Within LDA, Zr3GeSi2N8 [Pm] (remark: doubtful: it includes the strain energy of another functional's geometry) is found to have a ΔH_f of -1.24 eV per atom. A neutral O-site vacancy (next to 3 Sn) in ordered Sn0.75Si0.25O2 [Cmmm] (24-atom supercell) was studied in PBE0@PBE, where its theoretical widest band gap in the vicinity of the Fermi level equals 2.865 eV and its theoretical highest occupied to lowest unoccupied eigenvalue gap equals 2.865 eV. Al3Ga3As4Sb2 [Cm] was studied in SCAN, where its harmonic mean of the directional hole effective masses equals 0.128 m0. ordered In0.375Ga0.375Al0.25Sb [Cm] was studied in LDA, where its Ga3AlSb4–In3AlSb4 mixing energy (Amm2 endmembers as reference) equals 9.115 meV/atom. Within vdW-DF-C09, the (11-20) surface of Ga2Al3P4As [R3m] (3.9 Å film) (remark: doubtful: it includes the strain energy of another functional's geometry) is found to have a surface energy of 0.92 J/m². Within PBEsol, the (110) facet of IrMn2Ge [F-43m] (slab thickness = 4.1 Å) is found to have a DOS near E_F (about ±0.2 eV) of 0.706 states/eV per atom, a spin polarization near the Fermi level of -48.21 % and a maximum site-projected spin moment of 3.718 μB. A neutral W-site vacancy in W2Ta [Fmmm] (Ta-rich limit, 36-atom supercell under -1.2% (001) biaxial strain ({110} of the parent cubic lattice)) was studied in SevenNet-l3i5 (machine-learned potential), where its formation enthalpy equals 2.77 eV. Within PBE, a neutral N vacancy (next to 6 Zr) in TiZr2N3 [P-3m1] (24-atom cell) is found to have a DOS near E_F (about ±0.4 eV) of 0.406 states/eV per atom. An ultrathin sheet of ordered InTe0.5Se0.5 [Cm] (2-layer) was studied in LDA, where its electron affinity equals 4.48 eV. Within PBEsol, body-centered cubic Rb is found to have a DOS near E_F (about ±0.4 eV) of 0.905 states/eV per atom. Neutral H at an interstitial site in ordered PbCl0.5I1.5 [P3m1] (36-atom supercell) was studied in LDA (remark: doubtful: the moment doesn't fit the electron count, so bands are partly filled on this k-mesh), where its net spin magnetization integrated over the cell equals 0.534 μB and its maximum site-projected spin moment equals 0.067 μB. Within PBE, the (100) surface of Al2SeS [Pmn21] (9.4 Å film) is found to have a theoretical E_gap of 1.06 eV. Se substituting for As (site 1 of 3) in ordered InP0.25As0.75 [R3m] (sublattice concentration 1/12) was studied in PBE+D3(BJ), where its theoretical highest occupied to lowest unoccupied eigenvalue gap equals 0.000 eV. A neutral O-site vacancy (site 1 of 7) in Zn3Mg4O7 [Cm] (28-atom supercell) was studied in PBEsol, where its mean radial displacement of the defect's first coordination shell (positive outward) equals -0.090 Å and its maximum change in position of a host atom equals 0.439 Å. Within PBEsol, MnFe2Co [P4mm] is found to have a DOS near E_F (about ±0.4 eV) of 0.956 states/eV per atom, a spin polarization near the Fermi level of 34.47 % and a maximum site-projected spin moment of 2.572 μB. Within PBE+D3(BJ), Ga substituting for In (site 2 of 4) in ordered InSe0.75S0.25 [P3m1] (sublattice concentration 1/16) is found to have a unit-cell parameter a of 3.983 Å, a unit-cell edge length c of 16.43 Å, an average of the 4 shortest interatomic distances from the doping site of 2.536 Å and an atomic volume change ΔΩ/Ω_0 of -1.083 %. Neutral antisite Te on the Sc sublattice in a sheet of ScGeSbTe4 (28-atom supercell) was studied in PBEsol, where its vertical distance between the top and bottom atoms equals 10.62 Å, its mean radial displacement of the defect's first coordination shell (positive outward) equals -0.017 Å and its maximum change in position of a host atom equals 1.147 Å. Within PBE, the (110) surface of YSc2In2N5 [I4mm] (7.0 Å film) is found to have a surface energy of 0.84 J/m². The (001) facet of ordered W0.5Mo0.5Si2 [I41/amd] (slab thickness = 3.9 Å) was studied in r²SCAN, where its DOS near E_F (about ±0.2 eV) equals 1.053 states/eV per atom. When GaAs (F-43m) is measured, the electron affinity is 4.07 eV (p-type). Within SCAN, the (10-10) facet of 2H-GaAs (slab thickness = 13.7 Å) is found to have an electron affinity of 3.96 eV. ordered K0.5Rb1.5HgO2 [Amm2] was studied in PBE, where its ΔH_f equals -1.05 eV per atom. Within B3LYP, N substituting for O (site 3 of 4) in InScSi2O7 [C2] (doped with 14.3% nitrogen) (remark: doubtful) is found to have a theoretical widest band gap in the vicinity of the Fermi level of 2.734 eV. Experimentally, WCs2Cl6 (Fm-3m) has a volume of 29.87 Å³/atom (293 K, diffraction). vacancy-ordered double perovskite WCs2Cl6 was studied in PET-OMat-S (machine-learned potential), where its mean atomic volume equals 33.1 Å³ per atom. Fe [Fm-3m] was studied in PW91 (remark: doubtful), where its DOS near E_F (about ±0.2 eV) equals 1.698 states/eV per atom and its mean magnitude of the group velocity on the Fermi surface equals 3.609 10⁵ m/s. Within SCAN, neutral O at an interstitial site in MnB2 [P6/mmm] (in the manganese-rich limit, using a cell of 24 atoms) (remark: doubtful: it includes the strain energy of another functional's geometry) is found to have a formation enthalpy of 4.45 eV. Within r²SCAN, a neutral Sn vacancy in SnGeO4 [P2/c] (24-atom cell) is found to have a net spin magnetization integrated over the cell of 4 μB. Within PBEsol, the (001) surface of YGe3 [Cmcm] (9.7 Å film) is found to have an electron work function of 4.04 eV. Within PBE, Si substituting for P (site 5 of 5) in LiP5 [Pna21] (sublattice concentration 1/20) is found to have a net spin magnetization integrated over the cell of 1 μB and a maximum site-projected spin moment of 0.199 μB. Measurements on Al0.5Ga0.5N (alloy, P63mc) find an electronic permittivity of 4.4 (film, in the basal plane, infrared ellipsometry). ordered Al0.5Ga0.5N [P4/mmm] was studied in PBEsol, where its average ε_∞ equals 6.498 and its static refractive index n(0) averaged over directions equals 2.549. Within PBE, VZrSi [P4/nmm] is found to have a DOS near E_F (about ±0.2 eV) of 0.499 states/eV per atom. Within PBEsol, a neutral Sr-site vacancy in Zn2SrSb2 [P-3m1] (supercell size: 30 atoms, reference: pure elements) is found to have a formation enthalpy of 3.34 eV. Within r²SCAN, the (110) surface of WMoN [I41md] (7.5 Å film) is found to have an electron work function of 4.25 eV.